Computed values

1. anatase TiO2 [I41/amd], -2% biaxial strain in the (110) plane: GGA-PBEsol volume 11 Å³ per atom [experimental value: unstrained TiO2 (I41/amd): volume = 11.36 Å³/atom (diffraction)]
2. GaSc₃N₄ (gallium scandium nitride) [P6̄m2, #187]: PET-MAD-S 1.6+D3(BJ) (machine-learned potential) volume 13 Å³ per atom
3. cubic vanadium(III) nitride: GGA-PBEsol volume 8 Å³ per atom [experimental value: volume = 8.77 Å³/atom (diffraction)]
4. Cd₄TeSeS₂ [Cm, #8]: revPBE volume 30 Å³ per atom
5. intermetallic Li₂PdIn [F4̄3m, #216]: optB88-vdW volume 16 Å³ per atom
6. YInGa4Al2N8 [Pm], +1.2% uniaxial strain along [100]: GGA-PBEsol volume 12 Å³ per atom
7. B2 LuAu [Pm-3m]: PET-MAD-S 1.6 (machine-learned potential) volume 21 Å³ per atom [experimental value: volume = 21.35 Å³/atom (diffraction)]
8. W₄SSe₆Te [Cm, #8], -1.5% biaxial strain in the (100) plane: r²SCAN+D3(BJ) volume 20 Å³ per atom
9. hexagonal Laves phase Fe₂Ti, -0.8% biaxial strain in the (0001) plane: DFT-LDA volume 11 Å³ per atom [experimental value: unstrained Fe2Ti (P63/mmc): volume = 13.00 Å³/atom (diffraction)]
10. TaNbO₅ (tantalum niobium oxide) [Pm, #6]: GGA-PBE volume 14 Å³ per atom
11. metallic rhodium [Fm3̄m, #225]: r²SCAN+rVV10 volume 14 Å³ per atom [experimental value: volume = 13.75 Å³/atom (diffraction)]
12. ScInAlN₃ (scandium indium aluminum nitride) [Imm2, #44]: GGA-PBEsol volume 11 Å³ per atom
13. PtPdSi₂ (platinum palladium silicide) [P2₁/m, #11]: GGA-PBE volume 15 Å³ per atom
14. intermetallic CeZrNi₄ [F4̄3m, #216], +3% uniaxial strain along [111]: DFT-LDA volume 14 Å³ per atom
15. MgZn2O3 [P3m1]: PET-OMat-S (machine-learned potential) volume 12 Å³ per atom
16. HfZr3O8 [Pm]: MACE-MPA-0 (machine-learned potential) volume 12 Å³ per atom
17. GeSi₂N₄ [P2₁/m, #11], -0.5% biaxial strain in the (100) plane: PET-OMat-S (machine-learned potential) volume 11 Å³ per atom
18. Ge₂SSe [P2₁/m, #11], +3.6% biaxial strain in the (001) plane: DFT-LDA volume 21 Å³ per atom
19. rock-salt titanium(IV) carbide [Fm3̄m, #225], at 9 GPa: GGA-PBE volume 10 Å³ per atom [experimental value: TiC (Fm-3m) at ambient pressure: volume = 10.13 Å³/atom (diffraction)]
20. InGaN₂ (indium gallium nitride) [P3m1, #156]: GGA-PBE volume 14 Å³ per atom
21. MnFe₂Si (manganese iron silicide) [Fm3̄m, #225]: GGA-PBEsol volume 11 Å³ per atom [experimental value: volume = 10.92 Å³/atom (diffraction)]
22. Cd₂TeSe [P4̄m2, #115], -4.5% biaxial strain in the (001) plane: CHGNet 0.3.0 (machine-learned potential) volume 32 Å³ per atom
23. SnGe₂Te₃ [P3̄m1, #164], -1% biaxial strain in the (0001) plane: GGA-PBEsol volume 27 Å³ per atom
24. HfMoNbSe6 [P3m1]: rev-vdW-DF2 volume 22 Å³ per atom